DFT results

Sr₃YIr₈ (R3m) | r²SCAN | modulus of rigidity (G): 58 GPa | Young's modulus: 157 GPa
stannite CuZn2InS4 (I-42m) | vdW-DF-cx | D_calc: 4.49 g/cm³ | energy above the lowest-energy combination of other phases: 5 meV/atom
TlMoF₄ (100) (C2/c) | r²SCAN+U | ionization potential (IP): 5.22 eV
perovskite GdScO₃ | r²SCAN (remark: without LO-TO splitting) | highest phonon wavenumber at q = 0 (without LO–TO splitting): 663 cm^-1; vs experiment: highest zone-centre phonon 669 cm⁻¹ (single crystal, polarized Raman scattering at room temperature)
AgMg2InS4 (Pmn21), (110) surface | r²SCAN+rVV10 | ionization potential (IP): 6.15 eV
CuGeAsTe (Pca2₁) | HSE | computed band gap: 0.39 eV
Y₆C₃Te₂ (C2/m), wavelength: 1550, thickness: 10 | r²SCAN | b* (yellowness/blueness): 4 | chroma √(a*² + b*²): 4 | solar-weighted absorptance of a planar surface: 68 % | visible light transmittance of a film 10 nm thick: 45 % | hyperbolic bandwidth: 0.00 eV | polarised reflectance contrast ΔR at 1550 nm: 15 points
Si3As4 (P-43m) | Boltzmann equation in r²SCAN+rVV10 | relative coherence contribution to the lattice thermal conductivity at room temperature (BTE, r2SCAN): 0.59 % | κ_L,max/κ_L,min at room temperature (r2SCAN, BTE): 1.00 | lowest directional κ_L at room temperature (r2SCAN, phonon BTE): 20.43 W m⁻¹ K⁻¹ | average relative linewidth ⟨Γ/ω⟩ at room temperature from the r2SCAN phonon Boltzmann equation: 0.44 % | direction-averaged lattice contribution to the thermal conductivity at room temperature from Boltzmann transport theory at the r2SCAN level: 20.43 W m⁻¹ K⁻¹
2H delafossite CuAlO₂ | r²SCAN+U | computed band gap: 2.58 eV
ZrPd6Cu (P4/mmm) | r²SCAN | modulus of rigidity (G): 54 GPa | Young's modulus: 147 GPa
La7Sn3N2 (Cmmm) | GGA-PBEsol | D_calc: 7.13 g/cm³ | energy above the lowest-energy combination of other phases: 30 meV/atom | electronic density of states at the Fermi level N(E_F): 0.63 per eV per atom
ScAu₂In (Fm3̄m) | r²SCAN | superconducting gap variation over the Fermi surface (r2SCAN): 57 % | clean-limit coherence length (r2SCAN): 454 nm | clean-limit London penetration depth (r2SCAN): 41 nm | r2SCAN-calculated λ × mean-squared phonon energy: 70 meV² | Allen-Dynes logarithmic average frequency ω_ln calculated with the r2SCAN functional: 6.2 meV